| Crystal | Symmetry | experiment | Theory | Result |
|---|---|---|---|---|
| zinc antimonate | P-31m | ZnSb2O6 (P42/mnm): band gap 3.31 eV (single crystal, 295 K, UV-vis absorption edge) | HSE06 | calculated E<sub>gap</sub> 3.5 eV |
| Mn<sub>5</sub>Ta<sub>4</sub>Ti | P4/mmm | - | r2SCAN | calculated E<sub>gap</sub> 0.0 eV |
| Sr2CoAuN | P4/mmm | - | r2SCAN | Co spin moment magnitude (with SOC) 1.30 μ_B |
| HfScN | P3m1 | - | r2SCAN | electron occupation of the 3d subshell per scandium atom 1.7; DOS-weighted average of E − E<sub>F</sub> over occupied Sc 3d states -2.04 eV; electron occupation of the 5d subshell per hafnium atom 2.7; DOS-weighted average of E − E<sub>F</sub> over occupied Hf 5d states -2.17 eV; electron occupation of the 2p subshell per nitrogen atom 4.1; DOS-weighted average of E − E<sub>F</sub> over occupied N 2p states -4.80 eV |
| La<sub>2</sub>PbI<sub>2</sub> | P-3m1 | - | r2SCAN+rVV10 | distance to the convex hull 0.0 meV/atom; cohesive energy (E<sub>coh</sub>) 4.27 eV atom⁻¹; theoretical density 6.05 g/cm^3; formation enthalpy with spin-orbit coupling -1.385 eV atom⁻¹ |
| SnAl<sub>3</sub>Nb<sub>12</sub> | Pmmm | - | r2SCAN | plasma energy ħω_p 3.05 eV; root mean square (RMS) electron velocity on the Fermi surface 2.17 ×10⁵ m/s; product of electrical resistivity ρ and carrier mean free path λ 12.7 ×10⁻¹⁶ Ω m²; minimum unscreened plasma frequency 2.94 eV; ω<sub>p</sub>,max 3.23 eV; ρ × λ (best axis) 11.2 ×10⁻¹⁶ Ω m² |
| Sc3Ru3SiSb2 | P-62m | - | r2SCAN | Sc 3d partial density of states at the Fermi level per eV per Sc atom 0.21; Ru 4d partial density of states at the Fermi level per eV per Ru atom 0.47; Si 3p partial density of states at the Fermi level per eV per Si atom 0.11; Sb 5s partial density of states at the Fermi level per eV per Sb atom 0.004; Sb 5p partial density of states at the Fermi level per eV per Sb atom 0.089 |
| La<sub>3</sub>CSb | P6<sub>3</sub>/mmc | - | r2SCAN+rVV10 | total spin mag. moment incl. SO coupling 0.92 μB per formula unit |
| NbNiSr<sub>2</sub>O<sub>6</sub> | C2/m | - | r2SCAN+U | Sr 4d partial density of states at the Fermi level per eV per Sr atom 0.002; Ni 3d partial density of states at the Fermi level per eV per Ni atom 0.39; Nb 4d partial density of states at the Fermi level per eV per Nb atom 0.038; O 2p partial density of states at the Fermi level per eV per O atom 0.14 |
| Mo<sub>3</sub>VTi | Cmcm | - | r2SCAN | Ti 3d partial density of states at the Fermi level per eV per Ti atom 1.18; V 3d partial density of states at the Fermi level per eV per V atom 0.69; Mo 4d partial density of states at the Fermi level per eV per Mo atom 0.63 |
| SrCaHf2O6 | Pmc21 | - | r2SCAN | average Bader volume per Sr atom 15.9 Å³; average Bader volume per Ca atom 12.1 Å³; average Bader volume per Hf atom 9.8 Å³; average Bader volume per O atom 14.0 Å³ |
| Ti4Ir3Pd | Pmma | - | r2SCAN | DOS(E<sub>F</sub>) (with SOC) 0.83 per eV per atom |